We ran HSEsol on Zn3FeSc4 in P4/mmm and found that its calculated band-gap energy is 0.0 eV.
We ran PBEsol on NiCoAs in F-43m and found that its average volume per atom is 13 Å^3/atom.
We ran r2SCAN on AlCoSrO6 in P-31c and found that its average volume per atom is 13 Å^3/atom.
We ran vdW-DF-C09 on In2Ti5 in C2/m (-1% [001] uniaxial strain) and found that its D(E) averaged from about 0.2 eV below to about 0.2 eV above E_F is 1.054 states/eV per atom.
We ran PBEsol on FeNi4In5 in P4/mmm and found that its formation energy per atom is -0.1 eV per atom.
When IrMn3Hf2 in R-3m (up-up-down spin configuration) is calculated with LDA (remark: doubtful), the average volume per atom is 14 Å^3/atom.
When Ag3Na3As2 in R-3m (same cell size and shape as Na3Ag3Sb2) is calculated with r2SCAN, the median photon energy of the optical transitions is 2.651 eV.
We ran SevenNet-l3i5 (machine-learned potential) on Ru6CoAu in Pm-3 (remark: without LO-TO splitting) and found that its highest-frequency Γ mode without LO–TO splitting is 238 cm^-1.
We ran HSE06 on L12 GaFe3 (up-up-down spin configuration) and found that its net magnetic moment μ is 0.9 μ_B/atom.
When Zr2CoNiPb2 in P-4m2 is calculated with optB88-vdW, the net magnetic moment μ is 0.1 μ_B/atom.
We ran PET-OMat-S (machine-learned potential) on NaVS2 in R3m (remark: not the ground state) and found that its average volume per atom is 18 Å^3/atom. Measurements on it find a volume of 16.98 Å³/atom (diffraction).
When GaCu6La2 in P-3m1 is calculated with r2SCAN, the mass per unit volume is 7.794 g/cc, the average nearest-neighbor distance is 2.608 Å, the cell parameter a is 5.490 Å, the unit-cell edge length c is 5.950 Å and the mean distance d_avg of the 6 nearest atoms from the Ga site is 2.654 Å.
We ran r2SCAN on NpNa5O6 in C2/m ((100)-plane biaxial strain: +0.75%) and found that its strain energy is 0.572 meV atom⁻¹ and its average in-plane normal stress (+ tensile, − compressive) is 0.944 GPa.
We ran PBEsol on ZrLaN2 in R-3m and found that its average volume per atom is 14 Å^3/atom.
We ran HSE06+D3 on C10H4Cl2N2S in P-1 (external pressure of 1.5 GPa) (remark: doubtful) and found that its hole conductivity effective mass (directional harmonic mean) is 1.419 m_0.
When Ru2SrO6 in P-31m ((11-20)-plane biaxial strain: +0.75%) is calculated with r2SCAN, the average volume per atom is 14 Å^3/atom.
When CuGeOS in P4/nmm is calculated with LDA, the D(E) averaged from about 0.2 eV below to about 0.2 eV above E_F is 0.343 states/eV per atom.
When ZnAuY4 in P4/mmm ((001)-plane biaxial strain: -1.2%) is calculated with AM05, the calculated band-gap energy is 0.0 eV.
When SnAl2ZnN4 in Pm ((001)-plane biaxial strain: +2%) is calculated with LDA, the strain energy is 10.12 meV atom⁻¹ and the average in-plane normal stress (+ tensile, − compressive) is 6.806 GPa.
We ran BEEF-vdW on W2MoTa3C3 in P3m1 and found that its D(E) averaged from about 0.2 eV below to about 0.2 eV above E_F is 0.336 states/eV per atom.
When SbSO in I4/mmm is calculated with PBEsol, the formation energy per atom is -0.8 eV per atom.
When silver tetrachloroaurate in C2/m (+4.5% [001] uniaxial strain) is calculated with rev-vdW-DF2, the calculated minimum direct band gap is 0.783 eV.
When ordered Mg0.625Zn0.375S in Pm is calculated with r2SCAN, the hole conductivity effective mass (directional harmonic mean) is 0.652 m_0.
We ran r2SCAN on AlCr2HfC2 in P6_3/mmc and found that its D(E) averaged from about 0.4 eV below to about 0.4 eV above E_F is 0.410 states/eV per atom, its spin polarization P close to the Fermi level is 42.94 %, its isotropic shear modulus μ (Hill approximation) is 108.7 GPa, its Young's modulus E in the Hill approximation is 264.1 GPa, its stiffness matrix element C11 is 323.7 GPa and its stiffness matrix element C12 is 93.02 GPa.
We ran HSE06 on Ga2AlAg3S6 in P31c and found that its calculated minimum direct band gap is 2.308 eV.
We ran AM05 on AlMgCuSe3 in Cm and found that its formation energy per atom is -0.7 eV per atom.
When Ti3NbP2 in I4mm is calculated with PET-OMat-S (machine-learned potential), the average volume per atom is 15 Å^3/atom.
We ran r2SCAN on PbHg5S4Se2 in P3m1 and found that its mass per unit volume is 7.226 g/cc, its average nearest-neighbor distance is 2.617 Å, its cell parameter a is 4.261 Å, its unit-cell edge length c is 21.86 Å and its mean distance d_avg of the 4 nearest atoms from the Hg site is 2.602 Å.
We ran PBEsol+DMFT on Ni12Pd3Fe in P4/mmm and found that its largest long-lived d-shell local moment in the paramagnetic state is 2.561 μB and its largest unscreened (instantaneous) d-shell local moment is 2.779 μB.
We ran HSE06 on Fe3Pt2 in P63/mmc and found that its D(E) averaged from about 0.2 eV below to about 0.2 eV above E_F is 0.358 states/eV per atom, its spin polarization P close to the Fermi level is -62.17 % and its largest atomic spin magnetic moment is 3.626 μB.
When W5Ta7 in Cmmm is calculated with r2SCAN, the D(E) averaged from about 0.4 eV below to about 0.4 eV above E_F is 0.816 states/eV per atom.
We ran optB88-vdW on W5NbMo2 in Cmmm and found that its D(E) averaged from about 0.4 eV below to about 0.4 eV above E_F is 0.493 states/eV per atom.